trigonal Ca$_2$Al$_2$S$_2$Se$_3$ [P$\bar{3}$m1, No. 164]
functional: r2SCAN
computed E$_g$: 1.76 eV

orthorhombic LiInMn$_2$Sn$_2$ [Imma, No. 74]
functional: PBEsol+DMFT
largest local d moment surviving at long times in the paramagnet: 3.520 μB
highest instantaneous on-site magnetic moment of the d electrons: 3.663 μB

monoclinic RbBe$_2$F$_5$ [C2, No. 5]
functional: PBEsol
V/N: 14.4 Å3/atom
observed: RbBe2F5 (P1): volume = 14.31 Å³/atom (diffraction)

orthorhombic Sc$_3$InO$_4$Cl$_2$Br$_2$ [Fmm2, No. 42]
functional: r2SCAN+D3(BJ)
maximum phonon frequency at Γ (simulation cell): 639.0 cm-1
energy of mixing ΔE$_{mix}$ (reference states: Sc$_2$O$_2$ClBr and In$_2$O$_2$ClBr, both in space group Pmm2): 19.02 meV/atom

rhombohedral Ti$_2$B [R3m, No. 160]
functional: HSE12s
DOS within ~0.2 eV of E$_F$: 0.493 states/eV per atom

tetragonal Zr$_2$Ge [I4/mcm, No. 140]
functional: PET-MAD-S 1.6 (machine-learned potential)
lowest ω$_{opt}$(Γ) (< 0 if imaginary): 110.0 cm-1

hexagonal Be$_5$Hf [P6/mmm, No. 191]
functional: WC+SOC
DOS within ~0.2 eV of E$_F$: 0.255 states/eV per atom

rhombohedral ReB$_2$ [R$\bar{3}$m, No. 166], -0.8% equibiaxial strain in (10$\bar{1}$0)
functional: r2SCAN
lowest ω$_{opt}$(Γ) (< 0 if imaginary): 90.19 cm-1